formula, space group, case, method, cell volume per atom [A^3/atom], experimental value
hexagonal niobium diboride, -, -, r2SCAN, 9.2, -
In6PNAs4, No. 25, (001)-plane biaxial strain: -2.4%, PBE, 26.1, -
Al3Ag, No. 12, (001)-plane biaxial strain: -0.8%, PBEsol, 16.1, -
mercury sulfide, No. 186, -, PBEsol, 25.5, HgS (F-43m): volume = 25.05 Å³/atom (diffraction)
SnTaSe4, No. 164, -, PBE+D3(BJ), 23.3, -
MoSSe, No. 156, -, PBE+D3(BJ), 18.4, -
In3PAsSb, No. 44, -, PET-MAD-S 1.6 (machine-learned potential), 29.5, -
ordered In0.5Ga0.5P0.5As0.5, No. 25, (001)-plane biaxial strain: -1.5%, MACE-MPA-0+D3(BJ) (machine-learned potential), 24.1, -
CdI2-type tin diselenide, -, -2.25% [0001] uniaxial strain, MACE-MPA-0+D3(BJ) (machine-learned potential), 25.3, unstrained SnSe2 (P-3m1): volume = 25.74 Å³/atom (diffraction)
SnCuAg2, No. 25, -1% [010] uniaxial strain, PBEsol, 16.8, -
IrCo2, P3m1, -3% biaxial strain in the (0001) plane, PBE, 11.9, -
CuAu-I ordered In0.5Ga0.5As, No. 115, -, LDA, 24.9, -
K2NaAlF6, Fm-3m, -2.25% biaxial strain in the (111) plane, LDA, 12.0, unstrained K2NaAlF6 (Fm-3m): volume = 13.36 Å³/atom (diffraction)
ordered Ga0.2Al0.8As, No. 160, -1.2% [0001] uniaxial strain, PET-OMat-S (machine-learned potential), 23.4, -
Zr3CN2, No. 12, +1% [100] uniaxial strain, PBE, 12.5, -
AuSbS2, No. 160, -, r2SCAN, 24.9, -